1. Pd₂CoGe₄ (space group C2/m, monoclinic): r2SCAN volume 15.7 Å³ per atom
2. Mn₄MgSe₂Te₃ (space group I4̄m2, tetragonal), antiferromagnetic order between adjacent (100) planes: PBEsol volume 27.3 Å³ per atom
3. NiZrGe (space group P4/nmm, tetragonal): PET-OMAD-S (machine-learned potential) volume 15.5 Å³ per atom
4. stannite copper cadmium germanium selenide (space group I4̄2m, tetragonal), (001)-plane biaxial strain: -1%: r2SCAN volume 23.0 Å³ per atom
5. Hg₈Pt (space group I4/mmm, tetragonal): HSE06 volume 22.1 Å³ per atom
6. Ge₆Si₅C₃ (space group Cm, monoclinic), under 4 GPa pressure: r2SCAN volume 16.1 Å³ per atom
7. Ti₂Ta₂S₆TeSe (space group Cm, monoclinic): HSE06 volume 23.1 Å³ per atom
8. GaPt₂Sc₃ (space group Immm, orthorhombic), (010)-plane biaxial strain: -1%: SevenNet-0 (machine-learned potential) volume 19.0 Å³ per atom
9. Sr4SeTe3 (space group Cmmm), -2.4% uniaxial strain along [100]: r2SCAN volume 35.6 Å³ per atom
10. Sn₂NiPd (space group P4mm, tetragonal): SevenNet-l3i5 (machine-learned potential) volume 18.5 Å³ per atom
11. C₇Si (space group P4̄m2, tetragonal): r2SCAN volume 6.7 Å³ per atom
12. Sn₄Ni₂Ru₅ (space group P3m1, trigonal): PET-OMat-S (machine-learned potential) volume 16.4 Å³ per atom
13. SnGe₂SSe₂ (space group Imm2, orthorhombic): MACE-MPA-0 (machine-learned potential) volume 24.3 Å³ per atom
14. PbCdO₂ (space group Pmm2, orthorhombic), under 8 GPa pressure: r2SCAN+rVV10 volume 14.4 Å³ per atom
15. MoW₂NbS₈ (space group P3m1, trigonal), under uniaxial strain of +2.4% in the [11̄00] direction: r2SCAN+rVV10 volume 18.7 Å³ per atom
16. Ca₃SiN₃ (space group R3̄, rhombohedral): r2SCAN volume 15.4 Å³ per atom
17. Sc₃AsOS₂ (space group C2/m, monoclinic): r2SCAN volume 19.4 Å³ per atom
18. Fe₃Ta₂Zr (space group P4/mmm, tetragonal), (001)-plane biaxial strain: -1.2%: PBEsol volume 14.2 Å³ per atom
19. Al₃Zn₂NiY₃ (space group P6̄2m, hexagonal), under uniaxial strain of -1% in the [0001] direction: vdW-DF3-opt1 volume 19.0 Å³ per atom
20. titanium (Ti) (space group R3̄m, rhombohedral), under uniaxial strain of -0.8% in the [11̄00] direction: PBEsol volume 16.6 Å³ per atom [measured: unstrained Ti (P63/mmc): volume 17.64 Å³/atom (diffraction)]
21. Sn₂AuNi₃Sb (space group Cm, monoclinic): MACE-MPA-0 (machine-learned potential) volume 17.8 Å³ per atom
22. HgCd₂MgS₄ (space group I4̄2m, tetragonal), under uniaxial strain of +0.8% in the [100] direction: MACE-MPA-0 (machine-learned potential) volume 25.7 Å³ per atom
23. Sn₂Ge₂Si₃ (space group R3m, rhombohedral): GFN1-xTB (tight binding) volume 25.5 Å³ per atom
24. Cu₃MoTi₃ (space group R3m, rhombohedral), under 4.5 GPa pressure: EAM (force field) volume 14.9 Å³ per atom